With DFT-PBEsol, we obtain for K₅PS₄Cl₂ [Amm2, #38] a harmonic mean of the directional hole effective masses of 2.614 mₑ. Calculations on AlB2-type vanadium diboride with DFT-PBEsol yield a theoretical density of 5.242 g/cm^3, an average nearest-neighbour interatomic distance of 1.907 angstrom, a lattice constant a of 2.981 angstrom, a unit-cell parameter c of 2.987 angstrom and an average V-site bond length (12 nearest neighbors) of 2.279 angstrom. Experiment gives it a density of 5.05 g/cm³ and a = 3, c = 3.1 Å (hexagonal). Calculations on Sn2CO6 [C222] with SevenNet-l3i5 (machine-learned potential) (remark: without LO-TO splitting) yield an ω_max(Γ) of 1071 1/cm. Calculations on SnSi4Ge5 [Cm] with GFN1-xTB (tight binding) yield a calculated electronic band gap of 0.21 eV. With DFT-PBE, we obtain for ordered Mg₀.₂₅Zn₀.₇₅O [Amm2, #38] a harmonic mean of the directional hole effective masses of 0.609 mₑ. Calculations on ordered CoGe₀.₅Si₀.₅ [Pmn2₁, #31] with RPBE yield a total magnetic moment per atom of 0.19 Bohr magnetons per atom. With DFT-PBEsol, we obtain for HgB₂CGe [Pmn2₁, #31] a N(E) within ~0.2 eV of EF of 0.241 states/eV per atom. Calculations on sodium scandium tetrafluoride [R3̄m, #166] with SCAN yield a volume per atom of 11.9 Å³/atom. In experiments on NaScF4 (P31), the volume is 12.50 Å³/atom (293 K, diffraction). Calculations on iron [Fm3̄m, #225] with DFT-PBE (remark: doubtful) yield an elastic tensor component C44 of 248.4 GPa, a Hill-averaged Poisson ratio of 0.241, a polycrystalline longitudinal sound velocity of 7.589 km/s, a vt (polycrystal) of 4.433 km/s and a Debye temperature from elastic constants of 674.0 K. Measurements on Fe (Im-3m) find a longitudinal speed of sound of 5.85 km/s (plate (bulk) velocity). Measurements on Fe (bcc, Im-3m) find a Poisson's ratio of 0.288 (polycrystal). Measurements on Fe (phase not stated) find a Debye temperature of 453 K (32 to 95 K, calorimetric, fit over the temperature range). Measurements on Fe (α, Im-3m) find a transverse speed of sound of 3.24 km/s (298 K). With PET-OMat-S+D3(BJ) (machine-learned potential), we obtain for Bi2TiWO8 [C2] a volume per atom of 12.9 Å³/atom. Calculations on NbTi₆N₇ [R3̄m, #166] with PET-MAD-S 1.6 (machine-learned potential) yield a K0 of 256 GPa. Calculations on CuV2S4 [Fd-3m] (at 1.5 GPa) with DFT-PBEsol yield a lattice constant a of 9.687 angstrom, a theoretical density of 4.292 g/cm^3, an average nearest-neighbour interatomic distance of 2.240 angstrom, a shortest V–neighbor distance in the first coordination shell of 2.371 angstrom, a largest V–ligand distance in the first coordination shell of 2.371 angstrom and a volumetric change of -1.563 %. Measurements on CuV2S4 (spinel, Fd-3m) at ambient pressure find a = 9.804 Å and a density of 4.12 g/cm³ (X-ray density). Calculations on fluorite-type tin dioxide with rigid-ion Morse (force field) yield a G_VRH of 99.45 GPa, a Hill-averaged Young's modulus of 261.1 GPa, an elastic tensor component C11 of 616.2 GPa, an elastic tensor component C12 of 40.71 GPa, an elastic tensor component C44 of 39.39 GPa and a Hill-averaged Poisson ratio of 0.313. Experimentally, SnO2 (P42/mnm) has a shear modulus of 101.7 GPa, a Young's modulus of 263 GPa (298 K) and a Poisson's ratio of 0.291 (polycrystal, 293 K). With HSE06@PBE, we obtain for SnGe₂O₆ [C222, #21] a calculated electronic band gap of 4.14 eV. Calculations on cubic scandium oxide with PBE0 yield a calculated electronic band gap of 6.48 eV. Measurements on Sc2O3 (Ia-3) find a band gap of 6.0 eV (cubic). Calculations on Pt₂Ti₂GeSi [P4̄m2, #115] with DFT-r2SCAN yield an elastic tensor component C13 of 140.9 GPa, an elastic tensor component C33 of 238.0 GPa, an elastic tensor component C44 of 94.27 GPa, a Hill-averaged Poisson ratio of 0.317, a polycrystalline longitudinal sound velocity of 5.343 km/s and a vt (polycrystal) of 2.767 km/s. Calculations on W3MoS6Se2 [P3m1] (-1.5% uniaxial strain along [11-20]) with GFN1-xTB (tight binding) yield a harmonic mean of the directional hole effective masses of 0.757 mₑ, a strain energy of 2.309 meV atom⁻¹ and an axial stress under uniaxial loading (tensile positive) of -2.875 GPa. Calculations on Al₂Mn₆Dy₃ [I4̄2m, #121] with DFT-PBE yield a lattice constant a of 9.198 angstrom and a unit-cell parameter c of 9.248 angstrom. Calculations on Mg4SnSe4Te [R3m] with MACE-MPA-0 (machine-learned potential) (remark: doubtful: it includes the strain energy of another functional's geometry) yield a ΔHf of -0.99 eV/atom. With DFT-PBE, we obtain for Au8Sb3As [P4mm] (remark: doubtful: it includes the strain energy of another functional's geometry) a ΔHf of 0.08 eV/atom. With optB88-vdW, we obtain for face-centered cubic silver a K0 of 91 GPa. Experiment gives it a bulk modulus of 100.7 GPa (298 K, isothermal). Calculations on Bi2Te3-type indium(III) telluride with PBE+D3(BJ) yield a ΔHf of -0.25 eV/atom. Experimentally, In2Te3 (F-43m) has a formation enthalpy of -45.8 kcal/mol (298 K). With DFT-PBEsol, we obtain for In₇N₂P₃As₂ [Cm, #8] ((010)-plane biaxial strain: -1.5%) a lattice constant a of 13.07 angstrom, a cell length b of 4.065 angstrom, a unit-cell parameter c of 11.76 angstrom, a theoretical density of 5.732 g/cm^3, an average nearest-neighbour interatomic distance of 2.371 angstrom and a shortest As–neighbor distance in the first coordination shell of 2.571 angstrom. With DFT-PBE, we obtain for Ti2VCN2 [P-3m1] (-0.8% uniaxial strain along [0001]) (remark: doubtful) a lattice constant a of 3.000 angstrom, a unit-cell parameter c of 7.266 angstrom, a theoretical density of 5.475 g/cm^3, an average nearest-neighbour interatomic distance of 2.106 angstrom, a shortest Ti–neighbor distance in the first coordination shell of 2.127 angstrom and a largest Ti–ligand distance in the first coordination shell of 2.131 angstrom.